Computed values

When B20 RuGe in P213 is calculated with HSE06, the calculated widest gap near the Fermi level is 0.632 eV and the calculated gap between filled and empty levels is 0.632 eV. Measurements on it find a band gap of 0.15 eV (B20 cubic, ceramic, electrical resistivity).

We ran evGW0@PBEsol on an In_Sc^0 center in Y3Sc2InN6 in No. 10 (24-atom supercell) and found that its calculated widest gap near the Fermi level is 1.494 eV and its calculated gap between filled and empty levels is 1.494 eV.

When a Ge_O center (3-fold site) in baddeleyite titanium(IV) oxide (with 6.25% germanium) is calculated with r2SCAN, the calculated widest gap near the Fermi level is 1.675 eV and the calculated gap between filled and empty levels is 0.000 eV. Experimentally, undoped TiO2 (anatase, I41/amd) has a band gap of 3.2 eV (bulk value).

We ran DD-r²SCANH+SOC on Ge substituting for Hg in Cu2HgSiS4 in Pmn21 (1 in 4) and found that its calculated widest gap near the Fermi level is 1.790 eV and its calculated gap between filled and empty levels is 1.790 eV.

When an O_i^0 center in In2Ga2P3As in No. 42 (32-atom supercell) is calculated with r2SCAN, the calculated widest gap near the Fermi level is 1.144 eV and the calculated gap between filled and empty levels is 1.144 eV.

When a neutral Rb-on-K antisite in RbK2Bi in Fm-3m (32-atom cell) is calculated with DD-r²SCANH, the calculated widest gap near the Fermi level is 1.262 eV and the calculated gap between filled and empty levels is 1.262 eV.

When a Ti_Ga center in AgCd2GaS4 in No. 31 (substitution level 1/4) is calculated with HSE06, the calculated widest gap near the Fermi level is 1.530 eV, the calculated gap between filled and empty levels is 1.530 eV, the net spin moment of the cell is 1 μB and the largest spin moment on one atom is 0.833 μB. Experiment gives undoped AgCd2GaS4 (Pmn21) a band gap of 2.28 eV (single crystal, 297 K, optical absorption edge).

We ran LC-ωPBE on a V_O^0 center (next to 1 Ge) in Mg2Sn2GeO8 in No. 12 (26-atom supercell) and found that its calculated widest gap near the Fermi level is 7.466 eV and its calculated gap between filled and empty levels is 7.466 eV.

When an Ir_Sr center (10-fold site) in palmierite-type strontium orthovanadate (substitution level 1/6) is calculated with DSH, the calculated widest gap near the Fermi level is 4.030 eV, the calculated gap between filled and empty levels is 4.030 eV and the net spin moment of the cell is 3 μB. In experiments on undoped Sr3V2O8 (rhombohedral, R-3m), the optical gap is 3.85 eV (fundamental absorption boundary, optical absorption).

When Sr substituting for Rb in Rb2Cu2ZrS4 in P-1 (1 in 6) is calculated with r²SCAN+SOC, the calculated widest gap near the Fermi level is 0.263 eV and the calculated gap between filled and empty levels is 0.000 eV.

We ran SCAN0 on zircon-type lutetium vanadate in No. 141 and found that its calculated widest gap near the Fermi level is 5.610 eV and its calculated gap between filled and empty levels is 5.610 eV. Experiment gives it a band gap of 3.8 eV (single crystal).

We ran HSE06 on a neutral O interstitial in Sr2CaIn2As4 in P-1 (36-atom cell) and found that its calculated widest gap near the Fermi level is 0.808 eV and its calculated gap between filled and empty levels is 0.808 eV.